## Pt2IrGe (Fmmm)
LDA results
formation energy: -0.2 eV per atom

## tetragonal HfAgZnIn (P4mm, no. 99)
HSE06 results
formation energy: -0.1 eV per atom

## rhombohedral CsTlBa₂Br₆ (R3, no. 146)
HSE06+BSE results
binding energy of the lowest direct exciton: 1.065 eV
energy of the lowest bright exciton: 4.259 eV
refractive index at 589 nm with excitons: 1.974

## rhombohedral K₅AuAs₂ (R3̄m, no. 166)
HSE06 results
formation energy: -0.5 eV per atom

## tetragonal ordered Ba₀.₇₅Sr₀.₂₅ (P4/mmm, no. 123)
r²SCAN results
formation energy: 0.0 eV per atom

## tetragonal SrGa₃Al (I4mm, no. 107)
HISS results
density of states within about 0.2 eV of the Fermi level: 0.162 states/eV per atom

## rhombohedral TiCrC₂ (R3m, no. 160), using the TiMoC₂ cell parameters
SevenNet-0 (machine-learned potential) results
lowest optical phonon at the zone centre (negative if imaginary): 112.6 cm⁻¹

## hexagonal In₂O₃ (P6₃/mmc, no. 194)
mBEEF results
calculated band gap: 1.3 eV
lab value: In2O3 (Ia-3): band gap = 2.95 eV (ceramic, diffuse reflectance)